First-principles data

According to HSE06@PBE, ordered MoS₀.₂₅Se₀.₂₅Te₁.₅ (Pm) (-0.75% uniaxial deformation along [010]) has a computed band gap of 1.04 eV.
At the HSE06@PBE level, BiSbTe3 (Cc) shows a computed lowest direct bandgap of 0.917 eV.
According to r2SCAN meta-GGA, Ru2Co2NiSi10 (R3m) (+1% biaxial strain in the (0001) plane) has a cell parameter a of 3.811 Å, a lattice constant c of 48.88 Å, a calculated density of 5.343 g/cm3, an avg. NN distance r_NN of 2.335 Å, a d_min(Si–first shell) of 2.248 Å and a maximum distance from Si to its first-shell neighbors of 2.728 Å.
At the PET-MAD-S 1.6 (machine-learned potential) level, ordered Ga₀.₅Al₀.₅As (Cm) (Cm ordering) shows a heat of formation of -0.52 eV per atom.
At the PBE+D3(BJ) level, the Bi-Pd compound Bi₂Pd (I4/mmm) (-1.2% uniaxial deformation along [110]) shows a cell parameter a of 3.362 Å, a lattice constant c of 12.74 Å, a calculated density of 12.10 g/cm3, an avg. NN distance r_NN of 2.950 Å, a d_min(Bi–first shell) of 2.950 Å and a maximum distance from Bi to its first-shell neighbors of 2.982 Å. Experiment gives unstrained Bi2Pd (I4/mmm) a = 3.37, c = 12.96 Å (powder X-ray diffraction). Experiment gives unstrained Bi2Pd (β, I4/mmm) a density of 11.87 g/cm³ (X-ray density).
According to SevenNet-0 (machine-learned potential), zinc metatitanate (R3̄c) has a B_0 of 201 GPa.
At the MACE-MPA-0 (machine-learned potential) level, cesium metaniobate (P4mm) shows a B_0 of 57 GPa.
At the GGA-PBEsol level, GaAlNP (P3m1) shows an elastic modulus C44 of 47.96 GPa.
At the GGA-PBE level, InBP₂ (R3m) ((0001) plane strained biaxially by +1.2%) shows a cell volume per atom of 18.9 Å³/atom.
At the rSCAN level, wurtzite zinc monoxide (P6₃mc) shows a cell volume per atom of 11.8 Å³/atom. Measurements on it find a volume of 11.80 Å³/atom (diffraction).
According to PBE+D3(BJ), ordered InSe₀.₂₅S₀.₇₅ (P3m1) has a m_e* of 0.12 m_e.
According to GGA-PBE, the Mg-Eu compound MgEu (Pm3̄m) (-1% uniaxial deformation along [001]) has a cell volume per atom of 31.9 Å³/atom.